formula	symmetry	system	measured	theory	result
ordered Cd<sub>0.25</sub>Zn<sub>0.75</sub>Se	#25	-	Cd0.25Zn0.75Se (alloy, F-43m): band gap 2.46 eV (film, 15 K, photoluminescence)	HSE06	theoretical lowest direct band-gap energy E<sub>dir</sub> 2.105 eV
ordered Ge<sub>0.5</sub>Si<sub>2.5</sub>N<sub>4</sub>	#216	uniaxially strained by +1.6% along [111]	-	LDA	theoretical lowest direct band-gap energy E<sub>dir</sub> 3.293 eV
In2Al2AsP3	P-4m2	-	-	HSE06	theoretical lowest direct band-gap energy E<sub>dir</sub> 2.220 eV
CsCaP	#129	at p = 8 GPa	-	HSE06	theoretical lowest direct band-gap energy E<sub>dir</sub> 2.281 eV
HgGaBr<sub>4</sub>	#2	at p = 4.5 GPa	-	GW (G₀W₀@r2SCAN)	theoretical lowest direct band-gap energy E<sub>dir</sub> 4.065 eV
CsCu<sub>3</sub>SSe	#156	-	-	HSE03	theoretical lowest direct band-gap energy E<sub>dir</sub> 2.864 eV; hole effective mass (harmonic mean over directions) 0.785 m₀
HfPtSi	#216	ε = +2% along [001], all other strain components zero	-	HSE06	theoretical lowest direct band-gap energy E<sub>dir</sub> 2.677 eV
α-cristobalite GeO2	P41212	-	GeO2 (rutile, P42/mnm): band gap 4.68 eV (10 K, optical absorption)	r2SCAN+D3(BJ)-ATM	theoretical lowest direct band-gap energy E<sub>dir</sub> 4.199 eV
ThTeF<sub>2</sub>	#59	-	-	LDA+SOC	theoretical lowest direct band-gap energy E<sub>dir</sub> 0.949 eV
ordered CuGaSe<sub>0.5</sub>Te<sub>1.5</sub>	#5	-	-	DD-r2SCANH	theoretical lowest direct band-gap energy E<sub>dir</sub> 1.163 eV
MgZrIrIn	#216	-	-	HSE06	theoretical lowest direct band-gap energy E<sub>dir</sub> 1.851 eV
Ba<sub>4</sub>N<sub>2</sub>Se	#63	-	-	DD-r2SCANH	theoretical lowest direct band-gap energy E<sub>dir</sub> 1.141 eV
K<sub>3</sub>PSe<sub>3</sub>S	#8	-	-	HSE06	theoretical lowest direct band-gap energy E<sub>dir</sub> 3.386 eV
ordered MgS<sub>0.2</sub>Se<sub>0.2</sub>Te<sub>0.6</sub>	#160	-	-	RS-DDH+SOC	theoretical lowest direct band-gap energy E<sub>dir</sub> 2.698 eV
ordered Rb<sub>0.25</sub>K<sub>0.5</sub>Na<sub>0.25</sub>Cl	#10	-	-	GW (G₀W₀@r2SCAN)	theoretical lowest direct band-gap energy E<sub>dir</sub> 8.039 eV
K<sub>2</sub>CdSnO<sub>4</sub>	#82	-	-	QSGW	theoretical lowest direct band-gap energy E<sub>dir</sub> 4.885 eV